According to r²SCAN+D3(BJ), a sheet of InGaSeTe (two layers, parallel, Te over In) has a bilayer binding energy of 0.244 J/m². At the PW91 level, MgZnO$_{2}$ [P$\bar{6}$m2, No. 187] shows a theoretical band gap E$_{g}$ of 1.3 eV. As measured, Mg0.5Zn0.5O (alloy) has a band gap of 4.5 eV (film). According to PBE+rVV10L, NbWTa$_{2}$S$_{3}$Te$_{3}$Se$_{2}$ [P3m1, No. 156] (2 + 2 superlattice) has a mean density of states in a window of roughly ±0.4 eV centred on E$_{F}$ of 0.634 states/eV per atom. According to DFT-PBEsol, PtNiGe$_{2}$ [Pmc2$_{1}$, No. 26] (remark: doubtful: it includes the strain energy of another functional's geometry) has a ΔE$_{f}$ of -0.4 eV atom⁻¹. According to DFT (r2SCAN), Ti$_{2}$W$_{2}$CN [Imm2, No. 44] has a mean density of states in a window of roughly ±0.4 eV centred on E$_{F}$ of 0.651 states/eV per atom. At the PBE+D3(BJ) level, a nanosheet of BiSbTe$_{3}$ (two layers, turned 180°, Te over Te) shows a lattice parameter a of 4.285 Å, a mean NN distance of 3.051 Å, a distance between the outermost atomic planes of 18.77 Å and a spacing d between monolayer centers in the bilayer of 11.26 Å. At the PBE+D3(BJ) level, CdZnSSe [R3m, No. 160] shows a mean atomic volume of 24 A^3/atom. At the hybrid DFT (HSE06) level, Zn$_{2}$PBr [P3m1, No. 156] shows a theoretical band gap E$_{g}$ of 0.7 eV. At the DFT (LDA) level, ZnHgSTe [P3m1, No. 156] shows a mean atomic volume of 26 A^3/atom. At the PBE+D3(BJ) level, a sheet of InGaSe2 (two layers, turned 180°, Se over a hollow) shows a bilayer binding energy of 0.300 J/m². According to HSE06@PBE, a nanosheet of gallium(II) sulfide (two layers, parallel, S over Ga) has a theoretical band gap E$_{g}$ of 2.9 eV. According to SevenNet-0+D3(BJ) (machine-learned potential), a sheet of AsSbSe2Te (two layers, turned 180°, Se over As) has a bilayer binding energy of 0.472 J/m². At the DFT-PBE level, Pt$_{3}$Sb [I4/mmm, No. 139] shows a mean atomic volume of 17 A^3/atom. At the DFT (LDA) level, a nanosheet of In$_{2}$SeS (two layers, parallel, Se over S) shows a theoretical band gap E$_{g}$ of 1.2 eV. According to DFT-PBEsol, WSiGe [P4/mmm, No. 123] (1 + 1 superlattice) has a ΔE$_{f}$ of -0.2 eV atom⁻¹. At the DFT-PBE level, half-Heusler titanium nickel tin shows a mean atomic volume of 17 A^3/atom. In experiments on it, the volume is 17.47 Å³/atom (diffraction).